Computed values

1. trigonal AlGa5P6 (No. 156), shear strain of +6.75% between the [0001] and [1-100] directions: GFN1-xTB (tight binding) energy relative to the unstrained structure 10.18 meV atom⁻¹, shearing stress (τ) 2.135 GPa
2. Ti2TaNbRu4 (P4/mmm), +0.8% biaxial strain in the (001) plane: PBEsol (remark: doubtful) energy relative to the unstrained structure 1.607 meV atom⁻¹
3. tetragonal AlLi2PTe (No. 123): PET-OMat-S (machine-learned potential) Hill shear modulus 21.94 GPa, Young's modulus (Voigt–Reuss–Hill average) 56.07 GPa, elastic constant C11 93.76 GPa, elastic constant C12 70.04 GPa, elastic constant C13 7.86 GPa, elastic constant C33 57.99 GPa
4. Mg2CdZn3O6 (Cm): PBEsol (remark: doubtful) directional harmonic mean hole mass ⟨1/mh*⟩⁻¹ 0.650 m_e
5. monoclinic Ge2Sb2Se2Te3 (No. 8), ε_biax = +2.4% in the (001) plane, all other strains zero: PBEsol computed bandgap 0.00 eV
6. orthorhombic ordered In0.75Al0.25P0.5As0.5 (No. 25), chemically ordered, Pm: r2SCAN unit-cell parameter a 4.169 angstrom, lattice parameter b 8.323 angstrom, cell length c 5.892 angstrom, mass per unit volume 4.737 g/cc, mean nearest-neighbor separation 2.495 angstrom
7. trigonal S3Se3Sn2Ta (No. 156): r2SCAN N(E) within ~0.2 eV of EF 0.235 states/eV per atom
8. tetragonal La2MoSbTe2 (No. 115): MACE-MPA-0 (machine-learned potential) formation energy from the elements -0.72 eV per atom
9. HgNiF4 (P21/c): PBE+U largest local magnetic moment (spin contribution) 1.840 Bohr magnetons
10. WC-type NTa: PBEsol cell volume per atom 10.7 Å³ per atom [experiment: volume 10.78 Å³/atom (diffraction)]
11. hexagonal AlB2P3 (No. 187): LDA N(E) within ~0.4 eV of EF 0.242 states/eV per atom
12. rhombohedral InO3Sc (No. 148), constrained to the InGaO3 lattice: PBEsol computed bandgap 3.74 eV
13. hexagonal Fe3Mn (No. 187): MEAM (force field) energy per atom referenced to the Cmmm structure -14.92 meV atom⁻¹
14. tetragonal Cl3NbO (No. 136): PBE0 computed bandgap 4.39 eV
15. rhombohedral BaO3Ti: MACE-MPA-0 (machine-learned potential) elastic constant C44 37.62 GPa, Poisson's ratio νH in the Hill approximation 0.294, polycrystalline P-wave velocity 5.411 km s⁻¹, polycrystalline transverse sound velocity 2.921 km s⁻¹, Debye temperature derived from elastic moduli 407.9 K [experiment: BaO3Ti (P4mm): Poisson's ratio 0.31 (ceramic, density 5.5 g/cm3), longitudinal speed of sound 5470 m/s (298 K, poled ceramic, along poling axis, constant D (piezoelectrically stiffened)), transverse speed of sound 3.16 km/s (ceramic, poled, 90° cut to poling axis)]
16. Eu2Ni5C3 (P4/mbm): PBE+U magnetic moment 1.39 μB per atom
17. InGa2AlSb4 (Pm): PBE+D3 (remark: doubtful: the gap is so narrow that the bands may be crossed or inverted) computed bandgap 0.14 eV
18. rhombohedral CrFeLa2O6 (No. 148): MACE-MPA-0 (machine-learned potential) cell volume per atom 12.4 Å³ per atom
19. diamond (C), biaxially strained by -2% in the (001) plane: GFN1-xTB (tight binding) energy relative to the unstrained structure 17.36 meV atom⁻¹, mean biaxial stress (tension positive) -25.70 GPa
20. orthorhombic Al3LuO9Sc2 (No. 65): MACE-MPA-0 (machine-learned potential) cell volume per atom 9.8 Å³ per atom
21. tetragonal Co2FeNi4Pt (No. 115): PBEsol magnetic moment 1.12 μB per atom
22. monoclinic Ba4GaO8Ta (No. 12), [100] axis strained uniaxially by +1.2%: MACE-MPA-0 (machine-learned potential) cell volume per atom 16.4 Å³ per atom
23. Li2NbBiO6 (R3), R3 order with 23% unlike pairs: PBEsol formation energy from the elements -1.84 eV per atom
24. orthorhombic O5Ta2 (No. 65), [100] axis strained uniaxially by +3%: r2SCAN cell volume per atom 14.0 Å³ per atom [experiment: unstrained O5Ta2 (Pmmm): volume 12.73 Å³/atom (diffraction)]